Simulation summary

When undoped Sr2V2O7 (P-1) is measured, the band gap is 2.97 eV (powder, UV-visible absorption edge). With HSE12s, we obtain for Ti substituting for vanadium (Ti$_\text{V}$) in strontium pyrovanadate (C2/m) (1/6 substitution) a calculated largest energy gap near the Fermi level of 2.882 eV, a calculated occupied-unoccupied gap of 2.070 eV, a total spin magnetic moment of the cell of 1 Bohr magnetons and a largest atomic spin magnetic moment of 0.510 Bohr magnetons.

With DD-r²SCANH, we obtain for ScLaGeO$_{5}$ (C2/c) a calculated largest energy gap near the Fermi level of 6.898 eV and a calculated occupied-unoccupied gap of 6.898 eV.

With PBEsol, we obtain for As substituting for Bi (As$_\text{Bi}$) in BiMnNa (P4/nmm) (1/8 substitution) a calculated largest energy gap near the Fermi level of 0.285 eV and a calculated occupied-unoccupied gap of 0.285 eV.

Calculations on P substituting for As (P$_\text{As}$) in CdSrCs$_{2}$As$_{2}$ (P$\bar{4}$m2) (1/16 substitution) with PBEsol yield a calculated largest energy gap near the Fermi level of 0.680 eV and a calculated occupied-unoccupied gap of 0.680 eV.

With HSE06, we obtain for B substituting for Al (B$_\text{Al}$) in YAP (yttrium orthoaluminate) (1/8 substitution) a calculated largest energy gap near the Fermi level of 7.024 eV and a calculated occupied-unoccupied gap of 7.024 eV.

Calculations on In substituting for Hf in a sheet of HfSHBr (1 in 9) with TASK yield a calculated largest energy gap near the Fermi level of 3.125 eV and a calculated occupied-unoccupied gap of 0.000 eV.

With HSE06, we obtain for wurtz-stannite HgCu$_{2}$SiSe$_{4}$ a calculated largest energy gap near the Fermi level of 1.083 eV and a calculated occupied-unoccupied gap of 1.083 eV.

Calculations on Be substituting for Mg (Be$_\text{Mg}$) in HgCd$_{2}$MgS$_{4}$ (I$\bar{4}$2m) (1/4 substitution) with r²SCAN yield a calculated largest energy gap near the Fermi level of 1.600 eV and a calculated occupied-unoccupied gap of 1.600 eV.